Calculated properties

- orthorhombic BaTiO3: SevenNet-0+D3(BJ) (machine-learned potential) E_f -3.2 eV per atom [experimental value: BaTiO3 (α): formation enthalpy -1651.8 kJ/mol (298 K)]
- Cu2GaVSe4 (space group I-4): HSEsol maximum local spin moment 1.807 μ_B
- rock-salt TiN (space group Fm-3m): PBE mean atomic volume 10 A^3/atom [experimental value: volume 9.51 Å³/atom (diffraction)]
- cubic PbZrO3 (space group Pm-3m): LDA effective mass of electrons 0.27 mₑ
- MgZnAsCl, sheet, +1% biaxial strain in its plane: HSE06 (remark: doubtful) IP 5.2 eV
- orthorhombic TaNb3As2P2 (space group Pmm2), [001] axis strained uniaxially by +2.4%: optB88-vdW DOS within ~0.2 eV of E_F 0.182 states/eV per atom
- orthorhombic Pb2ZrTiO6 (space group Pmm2): SevenNet-l3i5 (machine-learned potential) mean atomic volume 14 A^3/atom
- NiAs-type MgSe: WC E − E_ZB -42.06 meV atom⁻¹
- Au (space group I4/mmm): revPBE (remark: doubtful: it relaxed to a cell whose proportions differ from the given one's by over 8%) mean atomic volume 19 A^3/atom [experimental value: Au (Fm-3m): volume 16.88 Å³/atom (293 K, diffraction)]
- tetragonal InLiZnS2 (space group I-4m2): PET-OMat-S (machine-learned potential) (remark: without LO-TO splitting) maximum zone-center phonon frequency (no LO-TO splitting) 411 cm⁻¹
- monoclinic Lu4AlNbO10 (space group Cc), +3% (001) biaxial strain: PBE effective mass of electrons 0.57 mₑ
- Ti4VAl2B3 (space group R-3m): PBE magnetic moment 0.0 μB per atom
- ZrTiS2Se2, sheet, +2% uniaxial strain along a shortest lattice vector: PBEsol calculated energy band gap 0.0 eV
- orthorhombic HfSnO4 (space group Cmmm), [001] axis strained uniaxially by -1.2%: PBEsol maximum first-shell bond length around tin 2.078 Å, mean transverse normal strain 0.405 %
- monoclinic Ti2ZrMoC4 (space group C2/m), -1% (001) biaxial strain: r2SCAN unit-cell parameter a 10.27 Å, b 3.104 Å, c 5.461 Å, mass per unit volume 6.412 g/cc, mean nearest-neighbour distance 2.171 Å, shortest center-to-vertex distance in the Ti coordination polyhedron 2.148 Å
- hcp Ir (space group P63/mmc): MACE-MPA-0 (machine-learned potential) lowest zone-centre optic mode frequency (negative when imaginary) 99.85 cm⁻¹
- tetragonal Fe4CoPtNi2 (space group P4/mmm): PBE DOS within ~0.2 eV of E_F 1.099 states/eV per atom, spin polarization ratio near the Fermi energy -75.07 %, maximum local spin moment 2.792 μ_B
- monoclinic Sr2CP2Cl2 (space group C2/m), -3% biaxial strain in (001), no Poisson relaxation: GLLB-SC m_h* (harmonic average over directions) 0.891 mₑ
- tetragonal BiSb (space group P4/mmm), Pm starting geometry: r²SCAN+SOC (remark: doubtful) ⟨v_F⟩ 12.33 10⁵ m/s
- trigonal Pt4SSe5Te2 (space group P3m1): PET-OMat-S (machine-learned potential) (remark: doubtful: it includes the strain energy of another functional's geometry) E_f -0.3 eV per atom
- rhombohedral BiMnO3 (space group R3): PBE (remark: not the ground state) maximum local spin moment 3.775 μ_B [experimental value: BiMnO3 (monoclinic perovskite, C2): ordered moment 3.2 μB (for Mn, 20 K, neutron powder diffraction)]
- tetragonal PtCo2Al6 (space group P4/mmm), at p = 8 GPa: PBE DOS within ~0.2 eV of E_F 0.487 states/eV per atom
- NiAgIn4 (space group I422): PBE DOS within ~0.2 eV of E_F 0.500 states/eV per atom
- monoclinic WMoSe2Te2 (space group Cm), [010] axis strained uniaxially by -1.2%: rev-vdW-DF2 mean atomic volume 23 A^3/atom